Computed values

Fe4O5 (Cmcm, No. 63) | r2SCAN | spin contribution to the Fe magnetic moment: 3.68 Bohr magnetons | spin contribution to the O magnetic moment: 0.20 Bohr magnetons
almandine garnet Fe3Al2Si3O12 | PBE+D3 (remark: D3 may have made this false) | spin contribution to the Fe magnetic moment: 3.46 Bohr magnetons
marcasite FeTe2 (Pnnm) | PBE+D3 | spin contribution to the Fe magnetic moment: 0.00 Bohr magnetons
barringerite (Fe2P) | revPBE+D3 | spin contribution to the Fe magnetic moment: 2.11 Bohr magnetons [measured: ordered moment 1.7 μB (single crystal, for Fe, 77 K, polarized neutron diffraction at liquid-nitrogen temperature)]
chalcopyrite AgFeSe2 (I-42d, No. 122) | r2SCAN | spin contribution to the Fe magnetic moment: 3.45 Bohr magnetons
CuFeSe2 (P-42m) | PBE0 | spin contribution to the Fe magnetic moment: 3.65 Bohr magnetons
β-FeB | r²SCAN+D3 | spin contribution to the Fe magnetic moment: 2.15 Bohr magnetons [measured: ordered moment 1.1 μB (for Fe, 4 K, magnetisation)]
full-Heusler Fe2MnSi | vdW-DF3-opt2 | spin contribution to the Fe magnetic moment: 0.52 Bohr magnetons | spin contribution to the Mn magnetic moment: 2.43 Bohr magnetons [measured: ordered moment 2.3 μB (L2_1 full Heusler, for Mn, neutron diffraction)]
RbFeMo2O8 (P-3m1, No. 164) | PBE | spin contribution to the Fe magnetic moment: 3.79 Bohr magnetons [measured: RbFeMo2O8 (P-3): ordered moment 3.9 μB (for Fe, 2 K, neutron diffraction)]
tetragonal Fe2B | BLYP | spin contribution to the Fe magnetic moment: 1.95 Bohr magnetons [measured: ordered moment 1.9 μB (tetragonal CuAl2-type, for Fe)]
FeGe(OH)6 (P1, No. 1) | RPBE | spin contribution to the Fe magnetic moment: 3.45 Bohr magnetons
B20 FeGe (P213) | BEEF-vdW | spin contribution to the Fe magnetic moment: 1.30 Bohr magnetons [measured: ordered moment 1 μB (for Fe)]
filled skutterudite PrFe4P12 | BEEF-vdW (remark: 4f moments left out) | spin contribution to the Fe magnetic moment: 0.00 Bohr magnetons
L12 FePt3 | vdW-DF-cx | spin contribution to the Fe magnetic moment: 3.30 Bohr magnetons | spin contribution to the Pt magnetic moment: 0.15 Bohr magnetons [measured: ordered moment 3.3 μB (for Fe)]
FeTe2O5Br (P21/c, No. 14) | PBE0 | spin contribution to the Fe magnetic moment: 3.97 Bohr magnetons [measured: ordered moment 4.02 μB (single crystal, for Fe, amplitude of incommensurate modulated moment, combined 1.8 K and 5 K data, neutron diffraction)]
magnetite (Fe3O4) (Fd-3m, No. 227) | revPBE | spin contribution to the Fe magnetic moment: 3.45 Bohr magnetons [measured: ordered moment 3.82 μB (for Fe, A site, polarized neutron diffraction)]
berthierite (FeSb2S4) | r²SCAN+rVV10 | spin contribution to the Fe magnetic moment: 3.35 Bohr magnetons
cohenite (Fe3C) | PBE0 | spin contribution to the Fe magnetic moment: 2.86 Bohr magnetons
B2 FeAl | r²SCAN+D3 | spin contribution to the Fe magnetic moment: 2.18 Bohr magnetons [measured: ordered moment 0 μB (for Fe)]
terbium iron garnet (Tb3Fe5O12) | HSEsol (remark: 4f moments left out) | spin contribution to the Fe magnetic moment: 3.99 Bohr magnetons
lawrencite (FeCl2) | revTPSS (remark: it relaxed far from the starting structure) | spin contribution to the Fe magnetic moment: 3.52 Bohr magnetons [measured: ordered moment 4.4 μB (hexagonal, for Fe, neutron diffraction)]
Fe2GeO4 (Fd-3m) | optB88-vdW | spin contribution to the Fe magnetic moment: 3.40 Bohr magnetons [measured: ordered moment 3 μB (for Fe, give or take 0.1, in a non-coplanar order with six propagation vectors, by neutron diffraction, on a single crystal)]
SrFe2As2 (I4/mmm, No. 139) | vdW-DF3-opt2 | spin contribution to the Fe magnetic moment: 1.55 Bohr magnetons [measured: ordered moment 0.94 μB (for Fe)]
hematite (Fe2O3) | rVV10 | spin contribution to the Fe magnetic moment: 3.25 Bohr magnetons [measured: ordered moment 4.9 μB (α, for Fe, 4.2 K)]